DFT-r2SCAN predicts that CoPd4Ni2Cu in P4mm ((001) plane strained biaxially by +2%, remaining dimensions unchanged) (remark: doubtful: the k-mesh, or the interpolation on it, may be too coarse) has a net magnetic moment of 0.62 μB/atom.
QSGW gives MgWN2 in P63/mmc a calculated band gap of 1.85 eV.
DFT-r2SCAN gives Y6AsP4Bi in C2/m a formation energy of -1.71 eV/atom.
rev-vdW-DF2 gives ordered Hf0.5Zr0.5O2 in P-4m2 (+1.2% (001) biaxial strain) an energy relative to the unstrained cell of 5.679 meV/atom and a mean in-plane stress, positive in tension of 6.577 GPa.
DFT-HSE06 predicts that H4MnAs3NS6 in R3 ((0001) plane strained biaxially by +2.25%, remaining dimensions unchanged) (remark: doubtful) has a hole mass (harmonic mean over directions) of 3.104 m_e.
SG4 predicts that CuMgAlSe3 in Cm has a bulk modulus of 63 GPa.
DFT-r2SCAN predicts that Fe2Pt3Co7 in C2/m has a density of 12.42 g/cm³, a mean distance to the nearest neighbour of 2.562 Å, a lattice constant a of 9.034 Å, a lattice constant b of 5.171 Å, a lattice constant c of 6.351 Å and a β of the conventional cell of 90.76 °.
MS-B86bl gives Ca3TaTi2O9 in P-3m1 a density of states within about 0.4 eV of the Fermi level of 0.192 states/eV per atom.
DFT-HSE06 gives LaNiAl in P-6m2 a calculated band gap of 0.00 eV. In experiments on LaNiAl (phase not stated), the band gap is 0 eV (a metal, no gap).
DFT-PBEsol predicts that Ti2Co6B in Fm-3m has a density of states within about 0.2 eV of the Fermi level of 0.838 states/eV per atom, a spin polarisation near the Fermi level of 10.72 % and a largest spin moment on one atom of 0.204 μB.
DFT-PBEsol predicts that FePtSe4 in P21/c (remark: doubtful) has a mean distance from the Pt site to its 6 nearest neighbours of 2.539 Å.
OFR2 predicts that InSb2Se4 in Cm (R3m ordered phase) has a calculated band gap of 0.00 eV.
DFT-HSE06 predicts that Ge4Sn2S3Te3 in P3m1 has a calculated band gap of 0.23 eV.
mBJ predicts that TiSiC2 in P63mc (+0.75% axial strain in the [11-20] direction) (remark: doubtful) has a hole mass (harmonic mean over directions) of 1.772 m_e.
HSE06+D3(BJ) predicts that SiP in R-3m has a calculated band gap of 1.05 eV. When SiP (Cmc21) is measured, the band gap is 1.71 eV.
DFT-PBEsol gives ZrTi3Bi2P2 in P3m1 an elastic constant C33 of 178.3 GPa, an elastic constant C44 of 105.5 GPa, a Poisson's ratio (Hill average) of 0.260, a longitudinal speed of sound in a polycrystal of 5.091 km/s, a transverse speed of sound in a polycrystal of 2.901 km/s and an elastic Debye temperature of 359.6 K.
DFT-r2SCAN gives Zn2SiO4 in I4/mmm a volume of 9.2 Å³/atom. When Zn2SiO4 (R-3) is measured, the volume is 12.46 Å³/atom (diffraction).
DFT-r2SCAN gives RbMnPO4 in P21 a net magnetic moment of 0.00 μB/atom.
DFT (LDA) gives Na2ZnBr2I2 in P1 (remark: doubtful: it includes the strain energy of another functional's geometry) a formation energy of -1.30 eV/atom.
BEEF-vdW predicts that Ba2RuHgN in P4/mmm has a volume of 26.7 Å³/atom.
r²SCAN0 gives BaSb2O6 in C2/c a calculated band gap of 5.23 eV.
MACE-MPA-0 (machine-learned potential) predicts that Li2SiSe2S in Cmc21 has a volume of 22.3 Å³/atom.
PET-OMat-S (machine-learned potential) predicts that Pt8Sn in I4/mmm has a shear modulus (Hill average) of 37.67 GPa, a Young's modulus (Hill average) of 106.9 GPa, an elastic constant C11 of 298.6 GPa, an elastic constant C12 of 163.1 GPa, an elastic constant C13 of 206.4 GPa and an elastic constant C33 of 244.4 GPa.
DFT-PBEsol predicts that Sr2SnS3 in C2/c has a calculated band gap of 1.78 eV.